DFT results

At the r2SCAN meta-GGA level, Ag7Pb3 (C2/m, #12) (under an applied pressure of 2.5 GPa) shows a density of states within about 0.2 eV of the Fermi level of 0.297 states/eV per atom. According to r2SCAN meta-GGA, GdCoPb5 (P4/mmm, #123) has a density of states within about 0.2 eV of the Fermi level of 0.504 states/eV per atom, a spin polarisation near the Fermi level of -29.96 % and a largest spin moment on one atom of 7.146 μB. At the r2SCAN meta-GGA level, hcp Hf (P63/mmc) shows a density of states within about 0.2 eV of the Fermi level of 0.662 states/eV per atom, a mean Fermi velocity of 4.639 10⁵ m/s and an energy relative to the R-3m structure of -36.10 meV/atom. According to DFT (PBEsol), Y4Ag2InGa (R-3m, #166) has a density of states within about 0.2 eV of the Fermi level of 0.877 states/eV per atom. At the DFT (PBEsol) level, FeSn2 (I4/mcm, #140) ([100]–[001] shear strain: +4.5%) shows a density of states within about 0.2 eV of the Fermi level of 0.544 states/eV per atom, a spin polarisation near the Fermi level of -24.35 %, a largest spin moment on one atom of 1.563 μB, an energy relative to the unstrained cell of 6.522 meV/atom and a shear stress of 2.518 GPa. When unstrained FeSn2 (tetragonal, I4/mcm) is measured, the ordered moment is 1.6 μB (for Fe, neutron diffraction). According to DFT (PBEsol), Ti2TaCu6 (P6/mmm, #191) has a density of states within about 0.2 eV of the Fermi level of 0.501 states/eV per atom. According to BEEF-vdW, MnNi5Pd2 (I4/mmm, #139) (at the lattice parameters of MnNi5Cu2) has a density of states within about 0.2 eV of the Fermi level of 1.219 states/eV per atom, a spin polarisation near the Fermi level of -3.06 % and a largest spin moment on one atom of 2.905 μB. According to DFT (PBEsol), PdTaF6 (Fm-3m, #225) (under an applied pressure of 2 GPa) (remark: doubtful: the average over energy may be far from the value at the Fermi level itself, and can even change the other way) has a density of states within about 0.2 eV of the Fermi level of 0.965 states/eV per atom. According to DFT-LDA, PtZn8 (I4/mmm, #139) has a density of states within about 0.2 eV of the Fermi level of 0.264 states/eV per atom. At the r2SCAN meta-GGA level, C15 PuRu2 (remark: doubtful) shows a density of states within about 0.2 eV of the Fermi level of 1.485 states/eV per atom, a spin polarisation near the Fermi level of 65.47 % and a largest spin moment on one atom of 5.040 μB. At the DFT (PBEsol) level, Cu2CoSiTe4 (I-42m, #121) (remark: not the ground state) shows a density of states within about 0.2 eV of the Fermi level of 0.662 states/eV per atom, a spin polarisation near the Fermi level of -32.92 % and a largest spin moment on one atom of 1.449 μB. According to DFT (PBEsol), CoNi7 (Fm-3m, #225) ((001) biaxial strain, ε = -1%) has a density of states within about 0.2 eV of the Fermi level of 1.551 states/eV per atom, a spin polarisation near the Fermi level of -80.36 %, a largest spin moment on one atom of 1.674 μB, an energy relative to the unstrained cell of 2.088 meV/atom and a mean in-plane stress, positive in tension of -3.192 GPa. According to DFT-LDA, Pb4SiC3 (P-6m2, #187) has a density of states within about 0.2 eV of the Fermi level of 0.458 states/eV per atom. At the DFT (PBEsol) level, CoPtCu5 (R3m, #160) ((0001) biaxial strain, ε = -2.4%) shows a density of states within about 0.2 eV of the Fermi level of 0.495 states/eV per atom, a spin polarisation near the Fermi level of -34.47 %, a largest spin moment on one atom of 1.567 μB and a mean in-plane stress, positive in tension of -11.51 GPa. At the LAK level, TiAlCo2 (P4/mmm) (remark: doubtful) shows a density of states within about 0.2 eV of the Fermi level of 0.265 states/eV per atom, a mean Fermi velocity of 4.480 10⁵ m/s, a spin polarisation near the Fermi level of 96.80 % and a largest spin moment on one atom of 1.013 μB. As measured, TiAlCo2 (Fm-3m) has an ordered moment of 0.35 μB (for Co). According to revTPSS, PdBiSn (R3m) has a density of states within about 0.2 eV of the Fermi level of 0.487 states/eV per atom. According to HSE06 hybrid DFT, Lu4ZrAg5 (P4/mmm, #123) (at the lattice parameters of Sc4ZrAg5) has a density of states within about 0.2 eV of the Fermi level of 0.570 states/eV per atom. At the r2SCAN-L level, Co2Pt3Ni2 (I4mm, #107) shows a density of states within about 0.2 eV of the Fermi level of 1.068 states/eV per atom, a spin polarisation near the Fermi level of -64.39 % and a largest spin moment on one atom of 1.949 μB. At the HSE06 hybrid DFT level, Ru3Ni3Ge2Si2 (Cm, #8) ((010) biaxial strain, ε = -1%) shows a density of states within about 0.2 eV of the Fermi level of 0.370 states/eV per atom, an energy relative to the unstrained cell of 1.977 meV/atom and a mean in-plane stress, positive in tension of -2.224 GPa. At the DFT (PBEsol) level, BaPbTa2O6 (P4/mmm) shows a density of states within about 0.2 eV of the Fermi level of 0.339 states/eV per atom. At the r2SCAN meta-GGA level, Ti4AuAl3 (P4/mmm, #123) (at the lattice parameters of Ti4AuIn3) shows a density of states within about 0.2 eV of the Fermi level of 0.962 states/eV per atom. At the r2SCAN meta-GGA level, ScGaAl2As4 (C2/m, #12) shows a density of states within about 0.2 eV of the Fermi level of 0.288 states/eV per atom. According to r2SCAN meta-GGA, CaMgNiGa2 (P4/mmm, #123) has a density of states within about 0.2 eV of the Fermi level of 0.452 states/eV per atom. At the WC level, TaMnPt2 (I4/mmm) shows a density of states within about 0.2 eV of the Fermi level of 0.570 states/eV per atom, a mean Fermi velocity of 4.785 10⁵ m/s, a spin polarisation near the Fermi level of -19.90 % and a largest spin moment on one atom of 2.754 μB. According to r2SCAN meta-GGA, Y4CGe2 (I4/mmm, #139) has a density of states within about 0.2 eV of the Fermi level of 0.095 states/eV per atom. According to DFT (PBEsol), PtSi2 (C2/m, #12) has a density of states within about 0.2 eV of the Fermi level of 0.196 states/eV per atom. According to LDA+SOC, MgRuIn (Amm2, #38) (-3.6% (001) biaxial strain, out-of-plane dimension fixed) has a density of states within about 0.2 eV of the Fermi level of 0.428 states/eV per atom. According to HISS+SOC, W3Si2 (P4/mbm, #127) (+2% (001) biaxial strain, out-of-plane dimension fixed) has a density of states within about 0.2 eV of the Fermi level of 0.359 states/eV per atom, an energy relative to the unstrained cell of 21.64 meV/atom and a mean in-plane stress, positive in tension of 11.69 GPa. According to DFT (PBEsol), TiNi2Si6 (P-3m1) has a density of states within about 0.2 eV of the Fermi level of 0.402 states/eV per atom. According to sX-LDA, Li2ZnSn (F-43m) has a density of states within about 0.2 eV of the Fermi level of 0.079 states/eV per atom. At the r2SCAN meta-GGA level, Sc2V3Cu (R-3m, #166) shows a density of states within about 0.2 eV of the Fermi level of 1.076 states/eV per atom. At the SOGGA level, Cu4Zn5 (I4/mmm, #139) ((001) biaxial strain, ε = -1%) shows a density of states within about 0.2 eV of the Fermi level of 0.218 states/eV per atom.